DFT results

PET-OMat-S (machine-learned potential) gives Hg2AsBr in P3m1, #156 an elastic stiffness constant C11 of 41.95 GPa, an elastic stiffness constant C12 of 37.11 GPa, an elastic stiffness constant C13 of 8.83 GPa, an elastic stiffness constant C33 of 28.37 GPa and an elastic stiffness constant C44 of 1.64 GPa.
rev-vdW-DF2 predicts that MoSn2S6 in C2/m, #12 (+1% uniaxial strain along [100]) has a lattice parameter a of 19.69 Å, a unit cell dimension b of 3.517 Å, a c lattice constant of 5.593 Å, a density ρ of 4.509 g/cc, a mean NN distance of 2.489 Å and a smallest first-neighbour distance of tin of 2.561 Å.
GGA-PBE gives Sr2HfSnO6 in P4/mmm, #123 a mh* (harmonic average over directions) of 1.279 mₑ.
rVV10 gives CdSiSeTe2 in R3m, #160 (-1.2% biaxial strain in the (0001) plane) an atomic volume of 26.8 A^3/atom.
LDA predicts that Ga2NP in R3m, #160 (-1.6% uniaxial strain along [0001]) has a density of states within about 0.2 eV of the Fermi energy of 0.067 states/eV per atom, an E_strain of 2.678 meV per atom and a uniaxial stress σ (positive in tension) of -3.697 GPa.
HSE06@PBE predicts that MgPbSe2 in P3m1, #156 has a calculated E_gap of 1.46 eV.
LDA predicts that RbBr in Pm-3m (+6.75% shear strain between [001] and [110]) has a mean NN distance of 3.324 Å, a smallest first-neighbour distance of bromine of 3.324 Å and a longest Br–neighbour distance in the first coordination sphere of 3.543 Å.
When ZrTiO4 (alloy, Pbcn) at ambient pressure is measured, the band gap is 3.65 eV (diffuse reflectance at room temperature). HSE gives ZrTiO4 (zirconium titanate) in P-4m2, #115 (at 20 GPa) a calculated Eg (direct) of 4.074 eV.
SevenNet-0 (machine-learned potential) gives MgZnBr4 in Cmmm (remark: without LO-TO splitting) a highest phonon wavenumber at q = 0 (without LO–TO splitting) of 277 1/cm.
PBE+D3 gives willemite-II silicon nitride (remark: doubtful: it includes the strain energy of another functional's geometry) an energy difference ΔE with respect to the P63/m phase of 88.11 meV per atom.
As measured, unstrained LiCl (Fm-3m) has a volume of 17.00 Å³/atom (diffraction). r²SCAN predicts that B1 lithium chloride (-2% biaxial strain in the (001) plane) has an atomic volume of 16.0 A^3/atom.
GGA-PBE predicts that Fe2Co2PtNi in P4mm (+3.6% biaxial strain in the (001) plane, other dimensions held) has a mean NN distance of 2.516 Å, a smallest first-neighbour distance of nickel of 2.453 Å and a longest Ni–neighbour distance in the first coordination sphere of 2.972 Å.
In the lab, CdAu (Pm-3m) shows a volume of 18.30 Å³/atom (diffraction). GGA-PBE gives B2 CdAu in Pm-3m an atomic volume of 19.4 A^3/atom.
GGA-PBE predicts that an ultrathin sheet of Pt4Tl2Bi3Cl3 has a calculated Eg (direct) of 1.350 eV.
PBE+D3(BJ) gives In3Sb3P4As2 in Cm, #8 (remark: doubtful: it includes the strain energy of another functional's geometry) a formation energy per atom of 0.13 eV atom⁻¹.
GGA-PBEsol predicts that BaCaNI in Pmm2, #25 has a lattice parameter a of 3.958 Å, a unit cell dimension b of 4.202 Å, a c lattice constant of 7.805 Å, a density ρ of 4.072 g/cc, a mean NN distance of 2.576 Å and a smallest first-neighbour distance of nitrogen of 2.309 Å.